At the PBEsol+DMFT at 600 K, paramagnetic level, cubic Ni6SiO8 (space group Fm-3m) (double counting: following, kelvin: 600) shows a paramagnetic DFT+DMFT gap of 4.9 eV, a DMFT long-time local moment along one axis in the paramagnetic state, maximum over sites of 1.9 μ_B and a largest equal-time local moment along one axis in DMFT of 1.91 μ_B.
According to PBEsol+DMFT at 600 K, paramagnetic, hexagonal Li2CrO3 (space group P6_122) (double counting: following, kelvin: 600) has a paramagnetic DFT+DMFT gap of 1.4 eV, a DMFT long-time local moment along one axis in the paramagnetic state, maximum over sites of 1.9 μ_B and a largest equal-time local moment along one axis in DMFT of 2.31 μ_B.
According to PBEsol+DMFT at 600 K, paramagnetic, orthorhombic K2FeO3 (space group Cmcm) (double counting: following, kelvin: 600) has a paramagnetic DFT+DMFT gap of 0.4 eV, a DMFT long-time local moment along one axis in the paramagnetic state, maximum over sites of 3.7 μ_B and a largest equal-time local moment along one axis in DMFT of 3.86 μ_B.
According to PBEsol+DMFT at 600 K, paramagnetic, monoclinic LaCr3O6 (space group C2/m) (double counting: following, kelvin: 600) has a paramagnetic DFT+DMFT gap of 2.5 eV, a DMFT long-time local moment along one axis in the paramagnetic state, maximum over sites of 2.9 μ_B and a largest equal-time local moment along one axis in DMFT of 3.05 μ_B.
According to PBEsol+DMFT at 600 K, paramagnetic, tetragonal Cs2MnCl5 (space group P4/mmm) (double counting: following, kelvin: 600) has a paramagnetic DFT+DMFT gap of 0.6 eV, a DMFT long-time local moment along one axis in the paramagnetic state, maximum over sites of 4.1 μ_B and a largest equal-time local moment along one axis in DMFT of 4.16 μ_B.
According to PBEsol+DMFT at 600 K, paramagnetic, rhombohedral lanthanum chromite (space group R-3c) (double counting: following, kelvin: 600) has a paramagnetic DFT+DMFT gap of 2.6 eV, a DMFT long-time local moment along one axis in the paramagnetic state, maximum over sites of 2.9 μ_B and a largest equal-time local moment along one axis in DMFT of 3.02 μ_B. When LaCrO3 (orthorhombic, Pnma) is measured, the optical gap is 3.4 eV (optical measurement).
At the PBEsol+DMFT at 600 K, paramagnetic level, CoB2O4 (space group Imm2) (double counting: following, kelvin: 600) shows a paramagnetic DFT+DMFT gap of 5.2 eV, a DMFT long-time local moment along one axis in the paramagnetic state, maximum over sites of 2.9 μ_B and a largest equal-time local moment along one axis in DMFT of 2.92 μ_B.
According to PBEsol+DMFT at 600 K, paramagnetic, FeZrO3F2 (space group C2/c) (double counting: following, kelvin: 600) has a paramagnetic DFT+DMFT gap of 1.8 eV, a DMFT long-time local moment along one axis in the paramagnetic state, maximum over sites of 3.8 μ_B and a largest equal-time local moment along one axis in DMFT of 3.95 μ_B.
According to PBEsol+DMFT at 600 K, paramagnetic, Ba2CoInO5 (space group Imma) (double counting: following, kelvin: 600) has a paramagnetic DFT+DMFT gap of 2.0 eV, a DMFT long-time local moment along one axis in the paramagnetic state, maximum over sites of 3.6 μ_B and a largest equal-time local moment along one axis in DMFT of 3.68 μ_B.
According to PBEsol+DMFT at 600 K, paramagnetic, triclinic LiCoBO3 (space group P-1) (double counting: following, kelvin: 600) has a paramagnetic DFT+DMFT gap of 5.3 eV, a DMFT long-time local moment along one axis in the paramagnetic state, maximum over sites of 2.9 μ_B and a largest equal-time local moment along one axis in DMFT of 2.90 μ_B.
According to PBEsol+DMFT at 600 K, paramagnetic, orthorhombic calcium manganite (double counting: following, kelvin: 600) has a paramagnetic DFT+DMFT gap of 1.8 eV, a DMFT long-time local moment along one axis in the paramagnetic state, maximum over sites of 2.9 μ_B and a largest equal-time local moment along one axis in DMFT of 3.13 μ_B. As measured, CaMnO3 (Pnma) has a band gap of 1.55 eV (onset of optical conductivity).
According to PBEsol+DMFT at 600 K, paramagnetic, BeMnSiO4 (space group Pc) (double counting: following, kelvin: 600) has a paramagnetic DFT+DMFT gap of 5.1 eV, a DMFT long-time local moment along one axis in the paramagnetic state, maximum over sites of 4.9 μ_B and a largest equal-time local moment along one axis in DMFT of 4.88 μ_B.